Simulation summary

Crystal, Symmetry, System, observed, Functional, Remark, Calculated electronic band gap [eV]
marcasite-type FeSe2, Pnnm, "+2.4% biaxial strain in the (100) plane, other dimensions held", unstrained FeSe2 (Pnnm): band gap = 0.9 eV, HSE06, -, 1.55
yttrium bismuth arsenide (Y₂BiAs), "P4/mmm, No. 123", -, -, PBE, -, 0.00
rubidium iodide (RbI), "Fm-3m, No. 225", at the lattice parameters of KI, "unstrained RbI (rocksalt, Fm-3m): band gap = 6.1 eV", HSE06, -, 5.12
α-Sn, "Fd-3m, No. 227", at p = 1.5 GPa, "Sn (α, Fd-3m) at ambient pressure: band gap = 0.0 eV (0 K)", PBE+D3(BJ), -, 0.00
intermetallic Ru₂Ir, "P-3m1, No. 164", -, -, rev-vdW-DF2, -, 0.00
potassium hydride (KH), "Fm-3m, No. 225", -, -, HSE06@PBE, -, 4.48
ZrVN, P4/nmm, -, -, r2SCAN, -, 0.00
InGaN2, P-4m2, "+2% biaxial strain in the (110) plane, other dimensions held", "In0.5Ga0.5N (alloy, wurtzite, P63mc): band gap = 1.75 eV (film, 295 K, optical absorption)", PBEsol, doubtful: the gap is so narrow that the bands may be crossed or inverted, 0.10
zinc oxide (ZnO), -, at p = 8 GPa, "ZnO (P63mc) at ambient pressure: band gap = 3.37 eV (powder, 10 K, photoluminescence)", HSE06@PBE, -, 2.70
ordered AlP₀.₅Sb₀.₅, "P-4m2, No. 115", -, -, r2SCAN, -, 0.95
delafossite AlCuO₂, "R-3m, No. 166", -, -, AM05, -, 1.91
graphite (C), P63/mmc, +1.2% biaxial strain in the (0001) plane, "unstrained C (graphite, P63/mmc): band gap = 0.0 eV (0 K)", optB88-vdW, -, 0.00
potassium yttrium sulfide (KYS₂), "R-3m, No. 166", at p = 6 GPa, "KYS2 (R-3m): band gap = 4.01 eV (doped, band edge in photoluminescence excitation)", revPBE, -, 2.26
lead telluride (PbTe), "Fm-3m, No. 225", at the lattice parameters of BaTe, "unstrained PbTe (rock-salt, Fm-3m): band gap = 0.3 eV", HSE06@PBE, -, 1.40
ZrHfBSi, "P4/mmm, No. 123", -, -, r2SCAN, -, 0.00
indium phosphide (InP), -, -, band gap = 1.34 eV (298 K), HSE06@PBE, -, 1.35
zinc-blende CdS, "F-43m, No. 216", uniaxial strain ε = +3.6% along [111], "unstrained CdS (cubic, F-43m): band gap = 2.48 eV", HSE06@PBE, -, 1.90
gallium nitride (GaN), -, -, "band gap = 3.39 eV (2H, 300 K)", WC, -, 1.87
rhombohedral AlLaO₃, "R-3c, No. 167", at p = 3 GPa, "AlLaO3 (perovskite, R-3c) at ambient pressure: band gap = 5.6 eV", HSE06@PBE, -, 5.68
HfSiC₂, "P3m1, No. 156", "+3% uniaxial deformation along [1-100], cell otherwise fixed", -, PBE, -, 1.46
ordered Hg₀.₅Zn₀.₅S, "P3m1, No. 156", -, -, PBE+D4, -, 0.45
MgO, Fm-3m, -, "band gap = 7.77 eV (rocksalt, 300 K)", GW (G₀W₀@PBEsol), -, 7.26
titanium tungsten carbide (TiWC₂), "P-6m2, No. 187", -, -, WC, -, 0.00
aluminum nitride (AlN), -, "under biaxial strain of +2% in the (0001) plane, other dimensions fixed", "unstrained AlN (2H wurtzite, P63mc): band gap = 6.3 eV (direct)", GW (G₀W₀@PBEsol), -, 5.33